Simulation summary

## half-Heusler TiNiSb
r2SCAN results
volume per atom: 17 Å^3/atom
observed: volume 16.87 Å³/atom (diffraction)

## MgZnSe2 (R-3m, #166), shear strain of +2.25% between the [11-20] and [0001] directions
PBEsol results
lowest optical-branch frequency at the BZ center (negative for an imaginary mode): 55.21 cm^-1

## Hf2CO (P-3m1)
r2SCAN results
remark: without LO-TO splitting
highest optical phonon frequency at Γ: 633 cm^-1

## HfZrCSi (P4/mmm)
SevenNet-0 (machine-learned potential) results
bulk elastic modulus: 160 GPa

## antifluorite Li2Te, uniaxial strain ε = -1.2% along [111]
PBEsol results
lowest optical-branch frequency at the BZ center (negative for an imaginary mode): 258.9 cm^-1
directionally averaged lattice thermal conductivity κL at room temperature: 8.661 W/(m K)
lattice contribution to the thermal conductivity normal to the c axis at room temperature: 8.673 W/(m K)
κL,c(300 K): 8.636 W/(m K)
average lattice thermal conductivity of the isotopically pure crystal at room temperature: 9.372 W/(m K)

## K2HI (P4/mmm, #123)
LDA results
volume per atom: 34 Å^3/atom

## B1 CdO, under biaxial strain of +0.75% in the (111) plane
SevenNet-0 (machine-learned potential) results
lowest optical-branch frequency at the BZ center (negative for an imaginary mode): 228.0 cm^-1

## tetragonal ZrH2
LDA results
resistivity–mean free path product in the basal plane: 20.25 10⁻¹⁶ Ω m²
ρλ product along [001]: 18.37 10⁻¹⁶ Ω m²

## Nb2VB6 (R-3m, #166)
r2SCAN results
remark: doubtful: it includes the strain energy of another functional's geometry
energy relative to the composition-weighted average of NbB2 and VB2 in their P6/mmm forms: 27.11 meV/atom

## TaWMoP3 (P3m1, #156)
PW91 results
remark: doubtful: it includes the strain energy of another functional's geometry
enthalpy of formation: -0.6 eV atom⁻¹

## zincblende GaP
GW (G0W0 from PBE) results
calculated bandgap: 2.2 eV
observed: band gap 2.3 eV (zinc-blende, indirect)

## TaSi2C3 (I-4m2, #119)
LDA results
remark: without LO-TO splitting
highest optical phonon frequency at Γ: 801 cm^-1